First-principles data

Formula & Space group & Case & Theory & Remark & Result & experiment \\
\hline
Y2Sc5AlN8 & P4/mmm & - & PET-MAD-S 1.6 (machine-learned potential) & - & average volume per atom 11.9 A^3/atom & - \\
m-zirconium dioxide & - & under 7.5 GPa & PW91 & - & enthalpy difference with respect to the P42/nmc structure -7.330 meV/atom & - \\
InBAs$_{2}$ & P-4m2, no. 115 & - & PET-OMat-S (machine-learned potential) & - & heat of formation 0.19 eV/atom & - \\
As$_{2}$Te$_{2}$O & R3m, no. 160 & - & PBE+D4 & - & average volume per atom 21.3 A^3/atom & - \\
CsTlI3 & Pm-3m & - & SevenNet-l3i5 (machine-learned potential) & - & VRH shear modulus G 5.34 GPa; Young's modulus (Voigt–Reuss–Hill average) 14.12 GPa; max. Γ phonon freq. (computed cell) 73.06 cm⁻¹; VRH Poisson's ratio 0.322; polycrystalline longitudinal elastic wave velocity v$_{l}$ 2.051 km/s; transverse elastic wave velocity in the polycrystal 1.050 km/s & - \\
Mg6ZnSe7 & R-3m & - & DFT (PBE) & doubtful: it includes the strain energy of another functional's geometry & heat of formation -1.09 eV/atom & - \\
ordered GeS$_{0.75}$Se$_{0.25}$ & - & sheet & rev-vdW-DF2 & - & electron affinity (EA) 3.62 eV & - \\
ordered YTa$_{0.5}$Nb$_{0.5}$O$_{4}$ & C222, no. 21 & uniaxial strain ε = +1.2% along [001] & DFT (PBE) & - & average volume per atom 15.0 A^3/atom & - \\
β-nickel monoaluminide & - & uniaxial strain ε = +1% along [111] & PET-OMAD-S (machine-learned potential) & without LO-TO splitting & ω$_{max}$(Γ) 299 cm⁻¹ & - \\
CaMnFeP2 & I-4m2 & - & DFT (PBE) & doubtful: it includes the strain energy of another functional's geometry & heat of formation -0.78 eV/atom & - \\
Tl3NbSe4 & I-43m & on the lattice of Tl3VSe4 & HSEsol & - & calculated electronic band gap 2.66 eV & - \\
PdNiSi$_{2}$ & P2$_{1}$/m, no. 11 & biaxial ε$_{∥}$ = -1.5%, (001) plane & WC & - & density of states within about 0.4 eV of the Fermi energy 0.286 states/eV per atom & - \\
CsLuS2O8 & C2/m & - & DFT (PBE) & - & static ε$_{r}$ 6.9 & - \\
rock-salt titanium nitride & - & - & DFT (PBEsol) & - & lattice constant a 4.205 Å; ρ 5.529 g/cc; average nearest-neighbor distance 2.102 Å; smallest first-neighbour distance of nitrogen 2.102 Å; longest N–neighbour distance in the first coordination sphere 2.102 Å & a = 4.242 Å (cubic), density 5.43 g/cm³ (theoretical (fully dense) value) \\
Ni$_{3}$Ag & Cmmm, no. 65 & - & MACE-MPA-0 (machine-learned potential) & - & lowest zone-center optical phonon frequency (negative if imaginary) 64.80 cm⁻¹ & - \\
Bi$_2$RuAlO$_6$ & #146 & on the lattice of Bi2RuScO6 & DFT (PBEsol) & - & average nearest-neighbor distance 2.061 Å; average Al-site bond length (6 nearest neighbors) 1.985 Å & - \\
Al2B3N4As & Cm & - & DFT (PBEsol) & - & density of states within about 0.2 eV of the Fermi energy 0.080 states/eV per atom & - \\
ZrNbPt$_{2}$ & Amm2, no. 38 & - & DFT (PBEsol) & - & density of states within about 0.2 eV of the Fermi energy 0.572 states/eV per atom; Fermi velocity averaged over the Fermi surface 3.875 10⁵ m/s & - \\
Ge$_{2}$MoCrTe$_{6}$ & - & sheet & HSE06 hybrid DFT & - & magnetic moment 0.60 μB/atom & - \\
B$_{3}$PAs$_{2}$ & Imm2, no. 44 & biaxial ε$_{∥}$ = +0.8%, (100) plane & GFN1-xTB (tight binding) & - & E$_{strained}$ − E$_{unstrained}$ 1.941 meV/atom; mean biaxial stress (tension positive) 3.011 GPa & - \\
GaCu$_{2}$Zn & P4/mmm, no. 123 & - & DFT (PBE) & - & average volume per atom 13.4 A^3/atom & - \\
RbCdCrF$_{6}$ & Imma, no. 74 & - & PBE+U & - & magnetic moment 0.00 μB/atom & - \\
RbNbF$_{3}$ & Pm-3m, no. 221 & - & DFT (PBE) & - & density of states within about 0.2 eV of the Fermi energy 1.247 states/eV per atom & - \\
ordered Na$_{0.75}$Li$_{0.25}$S & P3m1, no. 156 & biaxial ε$_{∥}$ = -1%, (0001) plane & PBEsol+D3(BJ) & - & E$_{strained}$ − E$_{unstrained}$ 1.066 meV/atom; mean biaxial stress (tension positive) -0.903 GPa & - \\
V$_{2}$CO & R-3m, no. 166 & - & PET-OMat-S (machine-learned potential) & - & VRH shear modulus G 100.4 GPa; Young's modulus (Voigt–Reuss–Hill average) 255.7 GPa; C$_{11}$ 330.6 GPa; C$_{12}$ 126.3 GPa; C$_{13}$ 112.9 GPa; C$_{33}$ 329.6 GPa & - \\
face-centered cubic iridium & - & - & DFT (PBE) & - & C$_{44}$ 257.1 GPa; VRH Poisson's ratio 0.238; polycrystalline longitudinal elastic wave velocity v$_{l}$ 5.405 km/s; transverse elastic wave velocity in the polycrystal 3.171 km/s; Θ$_{D}$ (elastic) 429.5 K & C44 270 GPa (0 K), Poisson's ratio 0.2495 (298 K, quasi-isotropic), longitudinal speed of sound 5.38 km/s (fcc, 293 K), transverse speed of sound 3.14 km/s (cubic, 0 K), Debye temperature 420 K (low-temperature value) \\
B4N3P & P-6m2 & - & GFN1-xTB (tight binding) & doubtful: it relaxed to a cell whose proportions differ from the given one's by over 8% & K$_{0}$ 117 GPa & - \\
CoPbH$_{3}$ & Cmcm, no. 63 & biaxial ε$_{∥}$ = +1.2%, (010) plane & rVV10 & - & density of states within about 0.2 eV of the Fermi energy 0.474 states/eV per atom; E$_{strained}$ − E$_{unstrained}$ 1.462 meV/atom; mean biaxial stress (tension positive) 1.634 GPa & - \\
Nb2Se3Te & - & sheet & rSCAN & doubtful: it includes the strain energy of another functional's geometry & heat of formation -0.86 eV/atom & - \\
LiPt4Au2Cd & Pmmm & +2.4% biaxial strain in the (001) plane, other dimensions held & PET-MAD-S 1.6 (machine-learned potential) & - & E$_{strained}$ − E$_{unstrained}$ 17.98 meV/atom; mean biaxial stress (tension positive) 7.100 GPa & - \\
ordered WGe$_{0.5}$Si$_{1.5}$ & Amm2, no. 38 & - & PW91 & doubtful & density of states within about 0.2 eV of the Fermi energy 0.127 states/eV per atom & - \\
MgCu4Sn & F-43m & +1% uniaxial strain along [110] & DFT (PBEsol) & - & density of states within about 0.2 eV of the Fermi energy 0.152 states/eV per atom; E$_{strained}$ − E$_{unstrained}$ 0.668 meV/atom; stress along the uniaxial loading direction (positive for tension) 1.664 GPa & - \\